{"formula": "cubic UGa3", "sg": "Pm-3m, no. 221", "xc": "HISS", "cell volume per atom [Å³ per atom]": 19.4, "lab value": "volume = 19.16 Å³/atom (diffraction)"}
{"formula": "rhombohedral NiCr2SnO6", "sg": "R3, no. 146", "case": "biaxially strained by -1.5% in the (11-20) plane", "xc": "SevenNet-l3i5 (machine-learned potential)", "cell volume per atom [Å³ per atom]": 10.7}
{"formula": "monoclinic TaNbN", "sg": "Cm, no. 8", "case": "biaxially strained by -0.75% in the (001) plane", "xc": "DFT-PBEsol", "cell volume per atom [Å³ per atom]": 13.0}
{"formula": "triclinic C16H10HgN4O2", "sg": "P-1, no. 2", "case": "P = 4 GPa", "xc": "PET-OMat-S+D3(BJ) (machine-learned potential)", "cell volume per atom [Å³ per atom]": 8.8, "lab value": "C16H10HgN4O2 (P-1) at ambient pressure: volume = 10.44 Å³/atom (85 K, diffraction)"}
{"formula": "tetragonal NbV4Rh5", "sg": "P4/mmm, no. 123", "xc": "BEEF-vdW", "cell volume per atom [Å³ per atom]": 14.2}
{"formula": "trigonal ordered In0.75Ga0.125Al0.125N", "sg": "P3m1, no. 156", "case": "biaxially strained by +1.2% in the (0001) plane", "xc": "DFT-r2SCAN", "cell volume per atom [Å³ per atom]": 14.5}
{"formula": "Sc5SiSe4S", "sg": "C2/m", "xc": "DFT-r2SCAN", "cell volume per atom [Å³ per atom]": 21.6}
{"formula": "tetragonal Au5Al2", "sg": "I4/mmm, no. 139", "case": "P = 2.5 GPa", "xc": "DFT-HSE06", "remark": "doubtful: it relaxed to a cell whose proportions differ from the given one's by over 8%", "cell volume per atom [Å³ per atom]": 16.3}
{"formula": "triclinic CoIrSb2O8", "sg": "P-1, no. 2", "case": "biaxially strained by -1.5% in the (010) plane", "xc": "DFT-PBEsol", "cell volume per atom [Å³ per atom]": 11.0}
{"formula": "tetragonal Ba2SnZr3O9", "sg": "P4/mmm, no. 123", "xc": "MACE-MPA-0 (machine-learned potential)", "cell volume per atom [Å³ per atom]": 15.2}
{"formula": "tetragonal CuPS3", "sg": "P42/mnm, no. 136", "case": "P = 4 GPa", "xc": "DFT-PBEsol", "cell volume per atom [Å³ per atom]": 18.0}
{"formula": "paraelectric thiourea (thiocarbamide)", "case": "P = 1.5 GPa", "xc": "rVV10", "cell volume per atom [Å³ per atom]": 9.7, "lab value": "CH4N2S (Pnma) at ambient pressure: volume = 11.27 Å³/atom (diffraction)"}
{"formula": "monoclinic Lu3ScGe4", "sg": "Cm, no. 8", "case": "biaxially strained by -2% in the (010) plane", "xc": "MACE-MPA-0 (machine-learned potential)", "cell volume per atom [Å³ per atom]": 20.5}
{"formula": "Y4Ag3Zn", "sg": "P4/mmm", "case": "-1% biaxial strain in the (001) plane", "xc": "DFT-r2SCAN", "cell volume per atom [Å³ per atom]": 23.3}
{"formula": "tetragonal ordered Ge0.5Sn0.5Se0.75Te0.25", "sg": "P4mm, no. 99", "xc": "DFT-PBEsol", "cell volume per atom [Å³ per atom]": 25.3}
{"formula": "trigonal ordered Ga0.25Al0.75As0.25Sb0.75", "sg": "P3m1, no. 156", "xc": "DFT-r2SCAN", "cell volume per atom [Å³ per atom]": 27.9}